First-principles data

compound & case & theory & result & experiment \\
\hline
diamond cubic elemental silicon & neutral hydrogen at an interstitial site (H_i), simulation box of 32 atoms & DFT (r2SCAN) & calculated largest gap near E_F 0.435 eV; calculated HOMO-LUMO gap 0.000 eV & undoped Si (diamond cubic, Fd-3m): band gap 1.12 eV (300 K, absorptance spectroscopy with Tauc analysis) \\
CuPt-ordered In0.5Ga0.5As(11-20) surface & film thickness 6.3 Å & DFT-PBE & CBM depth below vacuum 4.52 eV & - \\